Compound	Symmetry	System	Method	Remark	Volume [Å³/atom]	measured
W2AlC	P63/mmc	-	DFT-HSE06	-	13.1	-
rhombohedral NbMoS4	R3m, No. 160	-	rVV10	-	19.1	-
orthorhombic Au4Pt3	Imm2, No. 44	-	DFT-PBEsol	-	16.1	-
tetragonal Ag2UO4	I4/mmm, No. 139	-	DFT-PBEsol	-	15.0	-
Ta7In	Cmmm	at 6 GPa	DFT-PBEsol	-	17.4	-
AlNiO3	R3c	-	MACE-MPA-0 (machine-learned potential)	-	9.2	-
trigonal lanthanum lutetium oxide	P3m1, No. 156	-	DFT-r2SCAN	-	14.6	-
Mn3Ga	P63/mmc	at 4 GPa	PET-OMat-S (machine-learned potential)	not the ground state	11.5	-
MgTaPtAu	I-4m2	-	PET-OMat-S (machine-learned potential)	-	17.0	-
tetragonal Co2CuIn2	I4/mmm, No. 139	+1.2% uniaxial deformation along [100]	DFT-PBEsol	-	14.6	-
monoclinic Fe3Au5	P2/m, No. 10	-	DFT-PBEsol	not the ground state	15.4	-
monoclinic C6Cl4S6Ru2	C2/m, No. 12	pressurized to 2 GPa	r²SCAN+rVV10	-	23.0	-
CsRbV2N4	F-43m	-2.4% biaxial strain in the (001) plane	DFT-PBEsol	-	17.3	-
graphite (carbon)	P63/mmc, No. 194	-	optB88-vdW	-	8.8	volume 8.82 Å³/atom (diffraction)
tetragonal MnAgTl2Te4	I-42m, No. 121	-	HSE12s	-	36.5	-
monoclinic BiInSb2Te6	C2, No. 5	Imm2-ordered, unlike-pair fraction 42%	DFT-PBEsol	-	31.1	-